{"formula": "rhombohedral CdGeBr₆", "sg": "R3̄, #148", "xc": "SevenNet-l3i5 (machine-learned potential)", "volume per atom [Å^3/atom]": 29.7}
{"formula": "K2HSBr", "sg": "P21/m", "xc": "vdW-DF3-opt1", "volume per atom [Å^3/atom]": 26.5}
{"formula": "trigonal Mg₅ZnS₂Te₄", "sg": "P3m1, #156", "case": "+1.2% (0001) biaxial strain", "xc": "r2SCAN", "volume per atom [Å^3/atom]": 29.5}
{"formula": "rhombohedral tantalum disulfide", "sg": "R3̄m, #166", "xc": "HSE06+D3(BJ)", "volume per atom [Å^3/atom]": 18.4, "experiment": "TaS2 (Fmm2): volume 35.06 Å³/atom (diffraction)"}
{"formula": "TaWSi2As2", "sg": "P4mm", "xc": "HISS", "volume per atom [Å^3/atom]": 15.4}
{"formula": "Ag4Se3S", "sg": "Pm", "xc": "PET-OMat-S (machine-learned potential)", "volume per atom [Å^3/atom]": 22.2}
{"formula": "rhombohedral CaCP₂", "sg": "R3̄m, #166", "xc": "MS2", "volume per atom [Å^3/atom]": 27.1}
{"formula": "monoclinic CsBiN", "sg": "C2/m, #12", "case": "+2% (010) biaxial strain", "xc": "r2SCAN", "volume per atom [Å^3/atom]": 38.9}